| crystal | space group | system | method | remark | computed E_gap [eV] | experimental value |
|---|---|---|---|---|---|---|
| Al2PAs | P3m1 | on the lattice of Ga2PAs | DFT (PBE) | - | 1.7 | - |
| orthorhombic ordered Hf0.25Zr0.75Se2 | Cmmm | - | revTPSS | - | 0.0 | - |
| 3C-silicon carbide | F-43m | - | DFT (PBE) | - | 1.6 | band gap = 2.3 eV (β, sphalerite, 298 K) |
| orthorhombic GaYBa2Te5 | Cmc2_1 | [001] axis strained uniaxially by -3.6% | HSE06@PBE | - | 0.9 | unstrained GaYBa2Te5 (Cmc21): band gap = 1.08 eV (powder, diffuse reflectance) |
| beta-silicon nitride | - | (0001) biaxial strain, ε∥ = +1.5%, ε⊥ = 0 | DFT (PBE) | - | 4.3 | unstrained Si3N4 (cubic spinel, Fd-3m): band gap = 4.8 eV (powder, soft X-ray absorption and emission spectroscopy) |
| YAlO3 | R-3c | at 2 GPa | GW (G0W0 from PBEsol) | - | 7.3 | - |
| tetragonal ordered Hf0.2Zr0.8O2 | I4/m | - | HSE06@PBE | - | 5.5 | - |
| trigonal PtK2C2 | P-3m1 | [11-20] axis strained by +3%, remaining dimensions unchanged | HSE06@PBE | - | 1.6 | - |
| monoclinic ordered In0.5Ga0.5As | Cm | Cm-ordered, unlike-pair fraction 61% | HSE06 hybrid DFT | - | 0.7 | In0.5Ga0.5As (alloy, F-43m): band gap = 0.72 eV (polycrystal, 300 K, direct, n = 5e16 to 2.5e18 cm-3, photoconductivity) |
| orthorhombic VMnBa2O6 | Pmm2 | biaxially strained by -3% in the (001) plane | DFT (PBEsol) | - | 0.0 | - |
| cubic NiFeVGe | F-43m | - | DFT (PBE) | doubtful | 0.0 | - |
| HfSn3O8 | Cmmm | -1.5% biaxial strain in the (001) plane, other dimensions held | HSE06@PBE | - | 3.6 | - |
| Cd2Mg6S5Se3 | P3m1 | +3% biaxial strain in the (0001) plane, other dimensions held | PBE0@PBE | - | 2.9 | - |
| Sn3S2Te3Se | - | sheet | HSE06 hybrid DFT | - | 0.7 | - |
| 1T-hafnium disulfide | P-3m1 | +2.25% shear, axes [1-100] and [0001] | PBE+D3(BJ) | - | 0.8 | unstrained HfS2 (1T octahedral layered, P-3m1): band gap = 1.96 eV |
| ZnGeN2 | P3m1 | on the lattice of ZnSiN2 | PBE0 | - | 1.7 | unstrained ZnGeN2 (Pna21): band gap = 3.2 eV |
| ZrTiNb2N4 | C2/m | +2% uniaxial strain along [100] | AM05 | - | 0.0 | - |
| thortveitite-type indium disilicate | - | biaxially strained by +1% in the (001) plane | DFT (PBE) | - | 2.9 | - |
| cubic barium titanate | - | - | HSE03 | - | 3.0 | band gap = 3.41 eV (thermal gap from high-temperature equilibrium conductivity (above 600 C), conductivity minimum vs PO2) |
| rhombohedral ordered Ga0.5Al1.5Se3 | R-3 | - | HSE06@PBE | doubtful: the step to a band edge, which was taken from another method's bands, may not hold here | 0.8 | - |
| O3-NaScO2 | R-3m | - | DFT (PBE) | - | 4.1 | - |
| ordered AlSe0.5S0.5 | - | atomically thin sheet, at the lattice parameters of Ga2SeS | HSEsol | - | 2.7 | - |
| altaite (lead telluride) | - | - | DFT (PBE) | - | 0.8 | band gap = 0.19 eV (rock salt, 4 K, earlier experiment) |
| HfTi3C3N | R3m | -1.5% biaxial strain in the (0001) plane | LAK | - | 0.0 | - |
| tetragonal scandium niobate | P-4m2 | at the lattice parameters of YNbO4 | HSE06 hybrid DFT | - | 3.3 | unstrained ScNbO4 (monoclinic wolframite-type, P2/c): band gap = 4.8 eV (powder, UV-vis diffuse reflectance) |
| trigonal Zn3Cd3Mg2O8 | P3m1 | - | DFT (PBE) | - | 0.4 | - |
| NiAs-type aluminum phosphide | P6_3/mmc | biaxially strained by -0.5% in the (0001) plane | DFT-LDA | - | 0.0 | unstrained AlP (F-43m): band gap = 2.45 eV (300 K, indirect) |
| orthorhombic TaTiSi4 | F222 | biaxially strained by +1% in the (010) plane | DFT (PBEsol) | - | 0.0 | - |
| orthorhombic PbAu2P2 | Cmcm | biaxially strained by -0.75% in the (001) plane | vdW-DF-cx | - | 0.0 | - |
| hexagonal Ga2SbCl | P-6m2 | - | r2SCAN+rVV10 | - | 0.0 | - |
| monoclinic AlGaInSb3 | Cm | - | PBE0@PBE | - | 1.6 | - |
| TaSi2CGe2 | P3m1 | at 12 GPa | DFT (PBEsol) | - | 0.0 | - |